Computed values

DFT (r2SCAN) predicts that cubic Ba1 Mn1 O6 Sr1 W1 (F-43m, cubic) has a maximum atom-resolved spin moment of 4.449 μB.
DFT (PBEsol) gives cubic CuZn intermetallic (Pm-3m, cubic) (keeping the AuZn lattice) an average nearest-neighbour interatomic distance of 2.710 angstrom and a Cu-site bond length averaged over the 8 nearest neighbours of 2.710 angstrom.
DFT (LDA) gives cubic SrNbO3 a mean density of states in a window of roughly ±0.2 eV centred on E_F of 0.229 states/eV per atom.
MACE-MPA-0 (machine-learned potential) predicts that tetragonal Ca2 Cl2 Fe1 O2 (I4/mmm, tetragonal) (remark: without LO-TO splitting) has a highest Γ-point phonon frequency of 554 cm-1.
MACE-MPA-0 (machine-learned potential) predicts that monoclinic Mg5 Mn1 Se2 Te4 (Cm, monoclinic) has a K_0 of 38 GPa.
PBE+D3(BJ) gives rhombohedral As2 S1 Te2 (R3m, rhombohedral) (remark: doubtful: the gap is so narrow that the bands may be inverted) an electron effective mass of 0.07 m0.
optB88-vdW gives hexagonal Mo1 Se2 Te2 W1 (P-6m2, hexagonal) ([1-100] axis strained uniaxially by +2.25%) a volume per atom of 24 Å3/atom.
WC predicts that tetragonal YPtSn2 intermetallic (P4/mmm, tetragonal) has a mean density of states in a window of roughly ±0.2 eV centred on E_F of 0.498 states/eV per atom.
r2SCAN+SOC predicts that hexagonal Be1 La2 Sb2 Te1 (P-6m2, hexagonal) has an electron effective mass of 0.58 m0.
GFN1-xTB (tight binding) predicts that rhombohedral As1 Ga5 P4 (R3m, rhombohedral) has a lowest zone-centre optic mode frequency (negative when imaginary) of 44.82 cm-1.
DFT (PBE) gives monoclinic As1 Bi4 Br1 O4 (C2/m, monoclinic) (uniaxially strained by -3% along [100], zero transverse strain) an average nearest-neighbour interatomic distance of 2.427 angstrom, a minimum distance from Br to its nearest neighbors of 3.302 angstrom and a longest Br bond length in the first coordination shell of 4.168 angstrom.
DFT (PBEsol) gives rhombohedral barium molybdenum sulfide BaMo6S8 (R-3, rhombohedral) ((0001) biaxial strain, ε = -0.8%) an E_strain of 1.089 meV atom⁻¹ and an average in-plane stress (tensile positive) of -1.105 GPa.
DFT (PBEsol) gives rock-salt SrO (Fm-3m) (at 6 GPa) a volume per atom of 16 Å3/atom. When SrO (Fm-3m) at ambient pressure is measured, the volume is 14.99 Å³/atom (diffraction).
DFT (PBEsol) predicts that tetragonal C1 Ge1 Si2 (P-4m2, tetragonal) has a C44 of 93.13 GPa.
DFT (PBEsol) gives trigonal Bi1 Ca1 Mn2 Sb1 (P3m1, trigonal) ([11-20] axis strained uniaxially by -1.6%) a maximum atom-resolved spin moment of 3.734 μB.
DFT (PBEsol) gives trigonal ruthenium cobalt nickel silicide RuCoNiSi6 (P3m1, trigonal) (+2.25% [11-20]/[0001] shear strain) an average nearest-neighbour interatomic distance of 2.317 angstrom, a minimum distance from Si to its nearest neighbors of 2.265 angstrom and a longest Si bond length in the first coordination shell of 2.920 angstrom.